Simulation summary

TiHfCN (R3m) by MS2 → density of states within about 0.4 eV of the Fermi level 0.283 states/eV per atom
BiSbSeTe2 (R3m), isolated sheet, 3-layer-thick film by PBE+D3(BJ) → calculated band gap 0.29 eV
CoNiSi2 (Pmn2_1), (100) facet, 4.8 Å thick film by GGA-PBE → density of states within about 0.2 eV of the Fermi level 0.594 states/eV per atom
Hf2ZrSe6 (C2/m), isolated sheet, 1 monolayer by HSE06@PBE → calculated smallest direct gap 1.444 eV
B2 LaMg by GGA-PBE → bulk modulus 34 GPa
CuSnF6 (P-1) by GGA-PBEsol → lattice constant a 5.105 Å, lattice constant b 5.197 Å, lattice constant c 5.410 Å
Na6AsPS8 (P-4) by GGA-PBEsol → density 2.457 g/cm³, mean distance to the nearest neighbour 2.392 Å, lattice constant a 6.930 Å, lattice constant c 7.042 Å, mean distance from P to its 4 nearest neighbours 2.061 Å, mean distance from As to its 4 nearest neighbours 2.187 Å
InGaP2 (P3m1), (11-20) facet, 4.0 Å thick film by HSE → calculated band gap 2.67 eV; vs measured: bulk InGaP2 (phase not stated): band gap = 1.8 eV
YInN2 (P4/mmm), (110) surface, 4.8 Å film by LDA (remark: doubtful) → density of states within about 0.2 eV of the Fermi level 0.104 states/eV per atom
TaMoN2 (P-3m1), (10-10) surface, 7.5 Å film by GGA-PBEsol → work function 4.45 eV
TiTaSi4 (P2/c) by r²SCAN → density of states within about 0.4 eV of the Fermi level 0.265 states/eV per atom
InGaN2 (Cm), (010) facet, 8.5 Å thick film by GGA-PBE → calculated smallest direct gap 0.694 eV; vs measured: In0.5Ga0.5N (alloy, wurtzite, P63mc): band gap = 1.75 eV (film, 295 K, optical absorption)
YScTa2O8 (P2), neutral Li_i center, 24-atom supercell, elemental reference states by MACE-MPA-0 (machine-learned potential) → formation energy -0.27 eV
BaSrZrSnO6 (Pmmm) by MACE-MPA-0 (machine-learned potential) → volume 14.7 Å³ per atom
rhombohedral potassium niobate by HSE06@PBE → calculated widest gap near the Fermi level 4.026 eV, calculated gap between filled and empty levels 4.026 eV
CrGe2Se2S (Immm) by GGA-PBEsol → density of states within about 0.4 eV of the Fermi level 0.286 states/eV per atom, spin polarisation near the Fermi level 93.79 %, largest spin moment on one atom 3.559 μB